Task: estimate the GW (G0W0 from PBE) result for cubic perovskite CsF3Hg ((111) in-plane biaxial strain of -1.2%).
Answer: theoretical VBM–CBM gap 2.41 eV

Q: What does DFT (LDA) give for tetragonal Cs2FI (P4/mmm)?
A: The theoretical VBM–CBM gap is 3.93 eV.

Task: estimate the HISS result for PbCdSnS3 (P3m1).
Answer: theoretical VBM–CBM gap 1.10 eV

Q: What does DFT-HSE06 give for tetragonal F2Rb (I4/mmm) (under uniaxial strain of +2% in the [100] direction)?
A: The theoretical VBM–CBM gap is 0.00 eV.

Q: What does SOGGA give for Pd7Sn (Fm-3m)?
A: The theoretical VBM–CBM gap is 0.00 eV.

Q: What does DFT-HSE06 give for tetragonal ordered ZnSe0.25Te0.75 (I-42m)?
A: The theoretical VBM–CBM gap is 2.09 eV.

Task: estimate the DFT-PBEsol result for SrZnSbH (P3m1).
Answer: theoretical VBM–CBM gap 1.14 eV

Q: What does evGW0@PBEsol give for trigonal Be3CdTe6Zn2 (P3m1)?
A: The theoretical VBM–CBM gap is 2.10 eV.

Q: What does DFT-HSE06 give for rhombohedral Cr2MgO6Sn (R3) (at the lattice parameters of MnCr2SnO6)?
A: The theoretical VBM–CBM gap is 4.19 eV.

Q: What does RS-DDH give for orthorhombic Be2CdSe4Zn (Amm2)?
A: The theoretical VBM–CBM gap is 3.00 eV.

Task: estimate the DFT-HSE06 result for RbKNaAs (P63mc).
Answer: theoretical VBM–CBM gap 0.65 eV

Task: estimate the DFT-r2SCAN result for rhombohedral AlCaZn2 (R-3m).
Answer: theoretical VBM–CBM gap 0.00 eV

Task: estimate the WC result for trigonal ordered Ga0.5Al0.5N (P3m1) ((10-10) plane strained biaxially by +2.4%, remaining dimensions unchanged).
Answer: theoretical VBM–CBM gap 2.45 eV

Q: What does rVV10 give for monoclinic Br2Cl2In2Pb (C2/m)?
A: The theoretical VBM–CBM gap is 1.72 eV.

Task: estimate the DFT-HSE06 result for trigonal NiPdReSe6 (P312) (at the lattice parameters of MnNiPdSe6).
Answer: theoretical VBM–CBM gap 0.00 eV

Q: What does DFT-HSE06 give for tetragonal HfMgPd (P4/nmm)?
A: The theoretical VBM–CBM gap is 0.00 eV.

Q: What does DFT-PBEsol give for Na2AcLuSe4 (P2/m)?
A: The theoretical VBM–CBM gap is 1.93 eV.

Q: What does rMGGAC give for AgIBr6 (Fm-3m)?
A: The theoretical VBM–CBM gap is 0.00 eV.

Experimentally, Ba2GdO6Sb (Fm-3m) has a band gap of 4.46 eV (UV-Vis reflectance).
Q: What does DFT-HSE06 give for double perovskite Ba2GdO6Sb?
A: The theoretical VBM–CBM gap is 5.72 eV.

In the lab, Al0.5In0.5N (alloy, wurtzite, P63mc) shows an optical gap of 2.56 eV (film, sputtered on sapphire, degenerate n-type 10^20-10^21 cm-3, Burstein-Moss shifted).
Q: What does vdW-DF3-opt2 give for orthorhombic ordered Al0.5In0.5N (Pmc2_1)?
A: The theoretical VBM–CBM gap is 1.27 eV.

Task: estimate the optB88-vdW result for rhombohedral Ca3SiO5 (R3m).
Answer: theoretical VBM–CBM gap 3.41 eV

Q: What does DFT-HSE06 give for orthorhombic GeTiZr (Ima2) (at the lattice parameters of TiNbGe)?
A: The theoretical VBM–CBM gap is 0.00 eV.

Task: estimate the mBJ result for monoclinic CdMg5O6 (P2/m).
Answer: theoretical VBM–CBM gap 4.73 eV

Task: estimate the HSE06+D3(BJ) result for monoclinic Mg3STe2 (Cm).
Answer: theoretical VBM–CBM gap 2.61 eV

Q: What does r²SCAN0 give for monoclinic AsCsZn (C2/m) (2 GPa)?
A: The theoretical VBM–CBM gap is 2.70 eV.

Q: What does DFT-HSE06 give for K3TeH (Pm-3m)?
A: The theoretical VBM–CBM gap is 3.86 eV.

Task: estimate the DFT-HSE06 result for hexagonal B4Co6GdLa (P6/mmm).
Answer: theoretical VBM–CBM gap 0.00 eV

In the lab, BBaBiS4 (C2/m) shows a band gap of 2.34 eV (experimental value quoted from Geng et al.).
Task: estimate the DFT-PBEsol result for monoclinic BBaBiS4 (C2/m).
Answer: theoretical VBM–CBM gap 1.66 eV

Q: What does DFT-HSE06 give for trigonal AlHgITe (P3m1)?
A: The theoretical VBM–CBM gap is 2.66 eV.

Task: estimate the DFT-HSE06 result for monoclinic Ag2GeHgS3Se (Cm).
Answer: theoretical VBM–CBM gap 1.06 eV

Q: What does DFT-HSE06 give for monoclinic F6LiV (C2/m) (under uniaxial strain of +2.4% in the [001] direction)?
A: The theoretical VBM–CBM gap is 4.95 eV.

Task: estimate the DFT-r2SCAN result for trigonal ordered Hg0.5Cd0.5Se (P3m1) (at the lattice parameters of HgZnSe2).
Answer: theoretical VBM–CBM gap 0.23 eV